r2SCAN predicts that In$_5$P$_2$N$_2$Sb (C2, No. 5) has a volume of 22.5 Å³ per atom.
PBEsol gives BaSn$_5$ (P6/mmm, No. 191) a volume of 29.0 Å³ per atom.
HSE06+D3 gives C$_5$H$_9$NO$_6$S (P$\bar{1}$, No. 2) (+3% strain applied along the [001] axis) a volume of 9.9 Å³ per atom. In the lab, unstrained C5H9NO6S (P-1) shows a volume of 10.08 Å³/atom (295 K, diffraction).
r2SCAN gives TiAg$_3$ (Fm$\bar{3}$m, No. 225) a volume of 16.9 Å³ per atom.
PBEsol predicts that Ag$_2$SbAsSe$_4$ (Imma, No. 74) has a volume of 21.7 Å³ per atom.
r2SCAN predicts that Sr2ZrTiO6 (Fm-3m) has a volume of 13.0 Å³ per atom.
PBEsol gives Li$_2$CdGeS$_3$Te (Cm, No. 8) a volume of 22.9 Å³ per atom.
MACE-MPA-0 (machine-learned potential) gives P$_2$O$_5$ (C2/c, No. 15) (remark: doubtful: it relaxed to a cell whose proportions differ from the given one's by over 8%) a volume of 11.1 Å³ per atom. When P2O5 (Pnma) is measured, the volume is 11.69 Å³/atom (diffraction).
r2SCAN gives Co7Pd (Imm2) a volume of 11.3 Å³ per atom.
HSE06 predicts that Hf$_6$SnBi$_2$ (P$\bar{6}$2m, No. 189) has a volume of 22.8 Å³ per atom.
r2SCAN gives ReCr5 (Cmmm) a volume of 11.9 Å³ per atom.
PET-OMat-S (machine-learned potential) predicts that Ti$_5$WCo$_4$ (P4/mmm, No. 123) has a volume of 13.8 Å³ per atom.
PET-MAD-S 1.6 (machine-learned potential) predicts that LiAgCrO$_4$ (I$\bar{4}$, No. 82) has a volume of 14.7 Å³ per atom.
PBEsol predicts that Sc$_2$Pt$_8$As (P4/mmm, No. 123) has a volume of 15.8 Å³ per atom.
PET-MAD-S 1.6 (machine-learned potential) predicts that Bi$_2$AlS$_4$I (C2/m, No. 12) ((001) plane strained biaxially by -1%) has a volume of 25.8 Å³ per atom.
N12 predicts that BaCu2TiS4 (I222) (at 1.5 GPa) has a volume of 21.4 Å³ per atom.